Computed values

Hf2Pd (I4/mmm, tetragonal) by DFT-r2SCAN → theoretical density 13.31 g/cm3, average nearest-neighbor distance 2.874 angstrom, length of lattice vector a 3.275 angstrom, unit cell dimension c 10.78 angstrom, average of the 12 shortest interatomic distances from the Pd site 3.008 angstrom; vs measured: a = 3.251, c = 11.061 Å (X-ray powder diffraction)
orthorhombic calcium dibromide by DFT-PBEsol → theoretical density 3.469 g/cm3, average nearest-neighbor distance 2.867 angstrom, length of lattice vector a 6.505 angstrom, cell parameter along the b axis 6.846 angstrom, unit cell dimension c 4.297 angstrom, average of the 3 shortest interatomic distances from the Br site 2.874 angstrom; vs measured: density = 3.353 g/cm³ (orthorhombic, 298 K), a = 6.584, b = 6.871, c = 4.342 Å (diffraction, on the paper's own axes)